| crystal | symmetry | system | functional | remark | result | measured |
|---|---|---|---|---|---|---|
| t-hafnium(IV) oxide(100) surface | - | 8.9 Å film | revPBE | - | calculated direct gap E_g,dir 3.517 eV | bulk HfO2 (phase not stated): smallest direct gap = 5.9 eV |
| Al₂GaSb₃ | P3m1 | Sn_Al defect (site 1 of 2), 1 in 8 | DFT (PBE) | - | calculated energy gap between occupied and unoccupied states 0.000 eV | - |
| barium yttrium niobate (Ba₂YNbO₆) | Fm-3m | - | WC | - | calculated bandgap energy 2.9 eV | band gap = 3.8 eV (powder, diffuse reflectance) |
| BiLi₂LuS₄(010) surface | C2/m | 9.6 Å film | DFT (PBEsol) | - | EA 3.9 eV | - |
| AlGe₂SnY₂ | C2/m | - | AM05 | doubtful: it includes the strain energy of another functional's geometry | formation energy -0.6 eV per atom | - |
| hexagonal rhenium diboride | - | - | DFT-LDA | - | density of states within about 0.4 eV of the Fermi energy 0.224 states/eV per atom | - |
| CHf₂N₂Zr(110) surface | I4mm | 4.5 Å film | DFT (r2SCAN) | - | E_surf 1.8 J m⁻² | - |
| CoNi₂Si₆ | Immm | - | DFT (PBEsol) | - | density of states within about 0.4 eV of the Fermi energy 0.169 states/eV per atom | - |
| AlCl3 | - | neutral Cl vacancy in a sheet, 32-atom cell | DFT (r2SCAN) | - | EA 3.4 eV | - |
| HfO₆Sr₂Zr | C2/m | - | MACE-MPA-0 (machine-learned potential) | - | bulk modulus B_0 154 GPa | - |
| gamma-CuTi(001) surface | - | 17.5 Å film | DFT-LDA | - | WF 4.3 eV | - |
| SSeSn | Cm | freestanding sheet, 2 layers | r2SCAN+D3(BJ) | - | calculated bandgap energy 1.1 eV | SSeSn (alloy, P-3m1): band gap = 1.59 eV (nanostructure, diffuse reflectance) |
| L10 PdPt | - | V_Pd⁰ defect, 32-atom cell, Pd-rich | DFT (r2SCAN) | doubtful: it includes the strain energy of another functional's geometry | energy of formation 1.2 eV | - |
| magnesium diiodide (MgI₂) | - | freestanding sheet | PBE+D4 | - | IP 6.5 eV | - |
| Cd₂Ga₃InS₈ | C2 | - | PET-MAD-S 1.6 (machine-learned potential) | - | bulk modulus B_0 40 GPa | - |
| Au2In3Sn | R3m | - | DFT (r2SCAN) | - | cell length a 4.669 Å; unit-cell parameter c 23.00 Å | - |
| F₆RbSnTl(11-20) surface | P3m1 | 12.4 Å film | DFT (PBE) | - | IP 7.8 eV | - |
| CdAs | Pbca | - | PBE+D3(BJ) | doubtful: the gap is so narrow that the bands may be crossed or inverted | calculated direct gap E_g,dir 0.393 eV | - |
| ordered Hf₀.₅Ti₀.₅N(10-10) surface | P-3m1 | 5.3 Å film | DFT-LDA | - | WF 4.2 eV | - |
| ordered W₀.₂₅Mo₀.₇₅Te₂ | Imm2 | W_Mo⁰ defect (site 2 of 2), 24-atom cell, from the pure elements | rVV10 | - | energy of formation 0.6 eV | - |
| 6R-CaSi2 | R-3m | As substituting for Si (site 1 of 2), 1 in 16 | DFT (r2SCAN) | - | density of states within about 0.4 eV of the Fermi energy 0.185 states/eV per atom | - |
| TiNbRu4Al2 | R-3m | - | DFT (PBEsol) | without LO-TO splitting | highest optical phonon frequency at Γ 323 1/cm | - |
| WMoS2Se2 | P-6m2 | Sb substituting for W, 11.1% Sb | PBE+D3(BJ) | - | cell length a 3.253 Å; unit-cell parameter c 12.35 Å; mean distance between the dopant and its 6 nearest neighbours 2.578 Å; relative change in volume per atom 1.738 % | - |
| Ge₂SeSn₂Te₃ | - | freestanding sheet | DFT (r2SCAN) | doubtful: it includes the strain energy of another functional's geometry | E_mix (reference: SnGeSe₂ and SnGeTe₂ sheets of the same type) 13.86 meV atom⁻¹ | - |